Simulation summary

Crystal & Symmetry & System & Theory & Remark & Result & experiment \\
\hline
cubic Pd3NaO4 & Pm-3n, #223 & neutral Pd vacancy (V_Pd), 32-atom cell & GGA-PBE & doubtful & near-Fermi-level density of states (DOS, window half-width ≈ 0.4 eV) 0.658 states/eV per atom & - \\
HfSiO4 & Fmmm & - & MACE-MPA-0 (machine-learned potential) & - & mean atomic volume 24 Å3/atom & HfSiO4 (I41/amd): volume 10.73 Å³/atom (diffraction) \\
hexagonal Ti2PBr & P-6m2, #187 & - & SevenNet-l3i5 (machine-learned potential) & doubtful: it relaxed to a cell whose proportions differ from the given one's by over 8% & mean atomic volume 16 Å3/atom & - \\
zinc-blende InP & - & (110) face, 12.5 Å film & PET-OMAD-S (machine-learned potential) & - & E_surf 0.7 J/m² & surface energy 0.86 J/m² (single crystal, (110) face, indentation bend fracture) \\
tetragonal In & I4/mmm, #139 & (001) face, 11.3 Å film & GGA-PBEsol & - & WF 4.1 eV & In (I4/mmm): work function 4.1 eV \\
orthorhombic InScYN3 & Imm2, #44 & C substituting for N (C_N) (next to 1 In, 4 Sc and 1 Y), under -1% of biaxial strain in the (100) plane, 16.7% C & GGA-PBE & - & a-axis lattice constant 3.311 Å; b-axis length 3.399 Å; c-axis length 14.03 Å; mean distance between the dopant and its 6 nearest neighbours 2.362 Å; volume change per atom 1.191 % & - \\
monoclinic ordered In0.8Al0.2As & Cm, #8 & neutral As vacancy (V_As) (site 1 of 5), 30-atom cell, from the pure elements & PET-OMat-S (machine-learned potential) & - & ΔEf 3.1 eV & - \\
tetragonal AlBP2 & P-4m2, #115 & Si substituting for P (Si_P), 1 in 16 & PW91 & - & calculated electronic gap between occupied and empty levels 0.000 eV & - \\
Ag2Pd & - & (001)-cut slab, about 9 Å thick ({110} on the underlying cubic axes), with Cu for the outermost Ag & RPBE & - & WF 4.3 eV & - \\
monoclinic In6AsSb5 & Cm, #8 & - & PET-OMat-S (machine-learned potential) & - & transverse acoustic velocity vT in polycrystalline form 1.843 km s⁻¹; Debye temperature from elastic wave velocities 186.8 K & - \\
monoclinic ordered Hf0.5Ti0.5AsBr & Pm, #6 & nanosheet, 2 layers & DFT-LDA & doubtful & ionization potential 4.3 eV & - \\
monoclinic CoRh & C2/m, #12 & (100) face, 8.3 Å film & GGA-PBEsol & - & average nearest-neighbor distance ⟨dNN⟩ 2.469 Å; slab thickness d between the centres of the outermost atoms 6.309 Å; shortest interatomic distance 2.421 Å & - \\